Computed values

SrO₂ (C2/c, no. 15) by r2SCAN -> volume 15 Å³ per atom [lab value: SrO2 (I4/mmm): volume = 13.76 Å³/atom (diffraction)]
Y₂Br₂Cl (C2/m, no. 12) by r2SCAN+rVV10 -> volume 28 Å³ per atom
Zr₂I₃Br (Pmn2₁, no. 31) by r2SCAN+rVV10 -> volume 31 Å³ per atom
Hf₀.₇₃₃Ti₀.₂₆₇S₃ (P2₁/m, no. 11), random alloy by r2SCAN+rVV10 -> volume 20 Å³ per atom
Al7S10 (R32) by r2SCAN -> volume 23 Å³ per atom
TiNbN₂ (P4/mmm, no. 123) by r2SCAN -> volume 10 Å³ per atom
AuTe₂F (Cm, no. 8) by r2SCAN+rVV10 -> volume 24 Å³ per atom
orthorhombic WP by r2SCAN -> volume 15 Å³ per atom [lab value: volume = 14.39 Å³/atom (diffraction)]
NiTaSbO₆ (P4₂/mnm, no. 136), random alloy by r2SCAN+U -> volume 11 Å³ per atom
CoGa0.733Zr0.267 (Pm-3m), random alloy by r2SCAN -> volume 13 Å³ per atom
NiTa₂O₆ (P4₂/mnm, no. 136) by r2SCAN+U -> volume 11 Å³ per atom [lab value: volume = 11.33 Å³/atom (diffraction)]
Sc0.5Y0.5S (Fm-3m), random alloy by r2SCAN -> volume 19 Å³ per atom
CdSeS (S content 25.7%) (F-43m, no. 216), random alloy by r2SCAN+rVV10 -> volume 27 Å³ per atom
Ta₀.₅Hf₀.₅Al₃ (I4/mmm, no. 139), random alloy by r2SCAN -> volume 16 Å³ per atom
Bi₂O₂S (Pnnm, no. 58) by r2SCAN -> volume 18 Å³ per atom
Ba₃Bi₄O₁₂ (Im-3m, no. 229) by r2SCAN -> volume 16 Å³ per atom